{"compound": "K2BeF4", "space_group": "Pnma", "method": "r2SCAN", "volume [Å³/atom]": 14.3, "experimental value": "volume = 14.41 Å³/atom (diffraction)"}
{"compound": "GaSiO3", "space_group": "C2/c", "method": "r2SCAN", "volume [Å³/atom]": 15.1}
{"compound": "Cu2CaO2", "space_group": "Pnma", "method": "r2SCAN", "volume [Å³/atom]": 13.6}
{"compound": "Pt3Y7", "space_group": "P63mc", "method": "r2SCAN", "volume [Å³/atom]": 26.9}
{"compound": "Ir2Rh7", "space_group": "P-3m1", "method": "vdW-DF-cx", "volume [Å³/atom]": 13.7}
{"compound": "Mg2RuSi2", "space_group": "C2/m", "method": "r2SCAN+rVV10", "volume [Å³/atom]": 16.7}
{"compound": "Dy2CF2", "space_group": "P-3m1", "method": "r2SCAN+rVV10", "volume [Å³/atom]": 14.5}
{"compound": "Hf4MnN2", "space_group": "Cmcm", "method": "r2SCAN", "volume [Å³/atom]": 14.7}
{"compound": "Al3Ni2Sc5", "space_group": "Cmcm", "method": "r2SCAN", "volume [Å³/atom]": 19.1}
{"compound": "TaI2Br2", "space_group": "Immm", "method": "HSE06+D3", "volume [Å³/atom]": 30.9}
{"compound": "Ta2SrBaO7", "space_group": "Immm", "method": "r2SCAN", "volume [Å³/atom]": 14.4, "experimental value": "volume = 14.35 Å³/atom (diffraction)"}
{"compound": "ZnCdMg14O16", "space_group": "P4/mmm", "method": "r2SCANh", "volume [Å³/atom]": 9.5}
{"compound": "BiSbTe", "space_group": "Pnma", "method": "HSE06", "volume [Å³/atom]": 33.6}
{"compound": "LaBa2SbO6", "space_group": "R-3", "method": "r2SCAN", "volume [Å³/atom]": 16.2}
{"compound": "Ga8As7P", "space_group": "F-43m", "method": "r2SCAN", "volume [Å³/atom]": 22.4}
{"compound": "Nd3NTe3", "space_group": "Pnma", "method": "HSE06", "volume [Å³/atom]": 30.1}